First-principles data

At the AM05 level, Y6As2SbBi3 (space group C2/m) (-1.5% uniaxial strain along [100]) shows a DOS near E_F (about ±0.4 eV) of 0.176 states/eV per atom.

At the r2SCAN+rVV10 level, Se6Te4Zr5 (space group P-3m1) shows a DOS near E_F (about ±0.4 eV) of 0.232 states/eV per atom.

According to r2SCAN, Ag10Au2AlIn3 (space group Pmmm) (remark: doubtful) has a DOS near E_F (about ±0.4 eV) of 0.334 states/eV per atom.

At the TPSS level, C2Hf3S2Ti (space group P-3m1) (remark: doubtful: the average over energy may be far from the value at the Fermi level itself, and can even change the other way) shows a DOS near E_F (about ±0.4 eV) of 0.220 states/eV per atom.

According to AM05, FeLuNO (space group P4/mmm) (90° magnetic spiral) has a DOS near E_F (about ±0.4 eV) of 0.603 states/eV per atom, a maximum atom-resolved spin moment of 3.325 μB and an energy difference E − E(ferromagnetic start) of -12.76 meV per Fe atom.

At the PBEsol level, Al2CuGaRu2 (space group I4/mmm) shows a DOS near E_F (about ±0.4 eV) of 0.436 states/eV per atom.

At the MS0 level, C12H8N2Te4 (space group P-1) ((001) biaxial strain, ε_∥ = +2%, ε_⊥ = 0) shows a DOS near E_F (about ±0.4 eV) of 0.082 states/eV per atom.

According to HSE06, Ga2Y9Zn (space group Cmmm) has a DOS near E_F (about ±0.4 eV) of 0.887 states/eV per atom.

At the BEEF-vdW level, CoPd2Ni9 (space group I4/mmm) (I4/mmm order with 56% unlike pairs) shows a DOS near E_F (about ±0.4 eV) of 1.403 states/eV per atom, a near-E_F spin polarization of -69.81 % and a maximum atom-resolved spin moment of 1.828 μB.

According to r2SCAN, InSe2Y (space group Cmme) (fixed InYS2 cell) has a DOS near E_F (about ±0.4 eV) of 0.190 states/eV per atom.

At the LDA level, PdPt3Te8 (space group R-3m) shows a DOS near E_F (about ±0.4 eV) of 0.379 states/eV per atom.

At the r2SCAN level, AuIn4La12Pd (space group P-62m) ((0001) biaxial strain, ε = -2.25%) shows a DOS near E_F (about ±0.4 eV) of 1.194 states/eV per atom and an average in-plane stress (tensile positive) of -0.866 GPa.

At the r2SCAN level, Hf3N6Ta2W (space group P3m1) (ε = +3% along [11-20], all other strain components zero) shows a DOS near E_F (about ±0.4 eV) of 0.327 states/eV per atom, a strain energy E_s of 16.11 meV per atom and an axial stress under uniaxial loading (tensile positive) of 15.83 GPa.

At the r2SCAN level, Cu4ZrSnSe6 (space group Cm) (on the lattice of Cu4ZrSnS6) shows a DOS near E_F (about ±0.4 eV) of 0.298 states/eV per atom.

At the rSCAN level, Ti3TaAl2N2 (space group P-3m1) shows a DOS near E_F (about ±0.4 eV) of 0.371 states/eV per atom.

According to PBEsol, Ta3FePd (space group Cmme) has a DOS near E_F (about ±0.4 eV) of 0.850 states/eV per atom, a near-E_F spin polarization of -9.28 % and a maximum atom-resolved spin moment of 1.953 μB.

At the PBEsol level, Nb5Si3 (space group P63/mcm) shows a DOS near E_F (about ±0.4 eV) of 0.695 states/eV per atom.

According to LDA, AuNi2Sn3 (space group P63/mmc) has a DOS near E_F (about ±0.4 eV) of 0.461 states/eV per atom.

At the r2SCAN level, IrAlO4 (space group Cmmm) shows a DOS near E_F (about ±0.4 eV) of 0.438 states/eV per atom and a configurational energy (I41md ordering taken as zero) of 55.64 meV per atom.

At the HSE06 level, Si3W5 (space group I4/mcm) (under an applied pressure of 3 GPa) shows a DOS near E_F (about ±0.4 eV) of 0.429 states/eV per atom.

According to BEEF-vdW, PS4Sb3Tl4 (space group Cm) has a DOS near E_F (about ±0.4 eV) of 0.181 states/eV per atom.

At the HSE12s level, LaPdZn (space group Pnma) (under uniaxial strain of +1% in the [001] direction) shows a DOS near E_F (about ±0.4 eV) of 0.523 states/eV per atom.

According to PBEsol, V2CrRh9 (space group P4/mmm) (on the lattice of V2CrCo9) has a DOS near E_F (about ±0.4 eV) of 0.650 states/eV per atom, a near-E_F spin polarization of 10.44 %, a Hill-averaged shear modulus G_H of 362.5 GPa, a VRH-averaged elastic modulus E of 945.6 GPa, a C11 of 1125 GPa and a C12 of 645.7 GPa.

At the PBEsol level, Sr7In3O2 (space group Cmmm) (+2% uniaxial strain along [100], other dimensions held) shows a DOS near E_F (about ±0.4 eV) of 0.488 states/eV per atom, a strain energy E_s of 1.974 meV per atom and an axial stress under uniaxial loading (tensile positive) of 1.217 GPa.

At the PBEsol level, MoWCoNi2Si4 (space group P1) shows a DOS near E_F (about ±0.4 eV) of 0.523 states/eV per atom.

According to r2SCAN, VNiSi (space group Pnma) (+1.2% uniaxial strain along [001]) has a DOS near E_F (about ±0.4 eV) of 0.715 states/eV per atom, a strain energy E_s of 1.071 meV per atom and an axial stress under uniaxial loading (tensile positive) of 2.505 GPa.

At the r2SCAN level, Hf3NbO8 (space group P-4m2) ((001) biaxial strain, ε = -0.75%) (remark: doubtful: the average over energy may be far from the value at the Fermi level itself, and can even change the other way) shows a DOS near E_F (about ±0.4 eV) of 0.299 states/eV per atom.

At the r2SCAN level, Ba2Ni3PdP8 (space group P-4m2) shows a DOS near E_F (about ±0.4 eV) of 0.360 states/eV per atom.

At the PBEsol level, Al8RhTa2Ti (space group Pmm2) shows a DOS near E_F (about ±0.4 eV) of 0.478 states/eV per atom.

According to r2SCAN, Al3BRh6Y2 (space group P-6m2) has a DOS near E_F (about ±0.4 eV) of 0.402 states/eV per atom.

At the HSE06 level, Ge4PdV7 (space group P-3m1) (fixed PdNi7Ge4 cell) shows a DOS near E_F (about ±0.4 eV) of 0.610 states/eV per atom.

Measurements on FeO (Fm-3m) find an ordered moment of 4.03 μB (for Fe, for the composition Fe₀.₉₉O, at 8 K, by neutron diffraction, on a powder). At the LDA+U level, FeO (space group P63/mmc) (120° magnetic spiral) shows a DOS near E_F (about ±0.4 eV) of 0.853 states/eV per atom, a maximum atom-resolved spin moment of 3.675 μB and an energy difference E − E(ferromagnetic start) of 112.0 meV per Fe atom.